{"compound": "HfZrGe2O8", "space_group": "I-4m2", "system": "-0.8% biaxial strain in the (100) plane", "method": "PET-MAD-S 1.6 (machine-learned potential)", "energy relative to the unstrained structure [meV atom⁻¹]": 2.347, "mean biaxial stress (tension positive) [GPa]": -4.095}
{"compound": "rhombohedral InGa3P3Sb", "space_group": "R3m", "method": "GFN1-xTB (tight binding)", "lowest zone-center optical phonon frequency (negative if imaginary) [cm^-1]": 32.97}
{"compound": "tetragonal TaCu2Al3", "space_group": "P4/mmm", "system": "with the lattice vectors of TaCu2Zn3", "method": "GGA-PBEsol", "electron-phonon resistivity at 300 K [micro-ohm cm]": 20.9}
{"compound": "trigonal HfZrNbTe6", "space_group": "P3m1", "method": "rev-vdW-DF2", "V/N [Å^3/atom]": 29.6}
{"compound": "rhombohedral ordered GaP0.6Sb0.4", "space_group": "R3m", "system": "uniaxially strained by +1.6% along [11-20]", "method": "N12", "remark": "without LO-TO splitting", "highest Γ-point phonon frequency [cm^-1]": 361}
{"compound": "MnAu2Ga", "space_group": "Fm-3m", "system": "+2.4% uniaxial strain along [110]", "method": "PBEsol+SOC", "magnetization M [μB per atom]": 0.99}
{"compound": "rhombohedral trinickel carbide", "system": "uniaxial strain ∥ [11-20]: +2%, transverse dimensions constant", "method": "GGA-PBEsol", "lowest zone-center optical phonon frequency (negative if imaginary) [cm^-1]": 132.0}
{"compound": "monoclinic La3Y3Bi3Te2Se", "space_group": "Cm", "method": "PET-MAD-S 1.6 (machine-learned potential)", "compression modulus [GPa]": 52}
{"compound": "rhombohedral BaBiO3", "space_group": "R-3", "method": "HSE", "remark": "without LO-TO splitting", "highest Γ-point phonon frequency [cm^-1]": 576, "experiment": "BaBiO3 (monoclinic distorted perovskite, C2/m): highest zone-centre phonon = 570 cm⁻¹ (Raman scattering)"}
{"compound": "monoclinic Cs2KInBr2Cl2", "space_group": "P2/m", "method": "DFT-LDA", "ΔHf [eV atom⁻¹]": -1.73}
{"compound": "trigonal Ta3TiN2", "space_group": "P3m1", "method": "AM05", "DOS within ~0.2 eV of EF [states/eV per atom]": 0.410}
{"compound": "moganite (SiO2)", "space_group": "C2/c", "system": "+1% biaxial strain in the (010) plane", "method": "SCAN+rVV10", "theoretical min. direct gap [eV]": 6.653, "experiment": "unstrained SiO2 (P42/mnm): optical gap = 8.75 eV (single crystal, 290 K, optical absorption threshold)"}
{"compound": "3R-TaS2", "space_group": "R3m", "method": "optB88-vdW", "remark": "without LO-TO splitting", "highest Γ-point phonon frequency [cm^-1]": 398, "experiment": "TaS2 (2H, P63/mmc): highest zone-centre phonon = 400 cm⁻¹ (Raman spectroscopy)"}
{"compound": "V3Cu2", "space_group": "I4/mmm", "method": "SevenNet-l3i5 (machine-learned potential)", "remark": "doubtful: it relaxed to a cell whose proportions differ from the given one's by over 8%", "V/N [Å^3/atom]": 13.0}
{"compound": "cristobalite-type PNO", "space_group": "I2_12_12_1", "system": "uniaxially strained by +0.8% along [100]", "method": "RS-DDH", "theoretical band gap Eg [eV]": 8.17}
{"compound": "tetragonal TaRu3In2", "space_group": "P4/mmm", "method": "r²SCAN", "ΔHf [eV atom⁻¹]": -0.28}